Calculated properties

Within PET-OMAD-S (machine-learned potential), rhombohedral GaB4N3P2 [R3m, no. 160] is found to have a shear modulus (Hill average) of 126.2 GPa, a Young's modulus (Hill average) of 314.4 GPa, an elastic constant C11 of 339.7 GPa, an elastic constant C12 of 143.3 GPa, an elastic constant C13 of 89.39 GPa and an elastic constant C33 of 555.3 GPa.

Within DFT-PBEsol, tetragonal Na3PS4 [P-421c, no. 114] (external pressure of 6 GPa) is found to have a volume of 17.9 Å³/atom. Experimentally, Na3PS4 (P-421c) at ambient pressure has a volume of 21.44 Å³/atom (300 K, diffraction).

Within DFT (LDA), cubic ordered Cd0.75Hg0.25Se [P-43m, no. 215] (remark: doubtful) is found to have a shear modulus (Hill average) of 14.18 GPa, a Young's modulus (Hill average) of 39.23 GPa, an elastic constant C11 of 66.59 GPa, an elastic constant C12 of 50.75 GPa, an elastic constant C44 of 20.93 GPa and a Poisson's ratio (Hill average) of 0.383.

Within PBE+U, hexagonal K3FeNi2F9 [P63/mmc, no. 194] is found to have a largest spin moment on one atom of 3.760 μB.

hexagonal ScNbInC [P-6m2, no. 187] was studied in DFT-PBE (remark: doubtful: it includes the strain energy of another functional's geometry), where its formation energy equals -0.57 eV/atom.

FeBr2 [P42/mnm] was studied in AM05 (remark: not the ground state), where its magnetic moment equals 1.33 μB/atom. When FeBr2 (P-3m1) is measured, the saturation moment per atom is 1.416 μB (in a saturating field, 4.2 K, magnetization above the metamagnetic transition at 3.15 T).

MnNi3B2C2 [P-6m2] was studied in DFT (LDA), where its magnetic moment equals 0.04 μB/atom.

Within rev-vdW-DF2, GeBi3GaTe7 [P3m1] is found to have a density of 7.258 g/cm³, a mean distance to the nearest neighbour of 3.012 Å, a lattice constant a of 4.306 Å, a lattice constant c of 23.69 Å and a mean distance from the Ga site to its 6 nearest neighbours of 2.956 Å.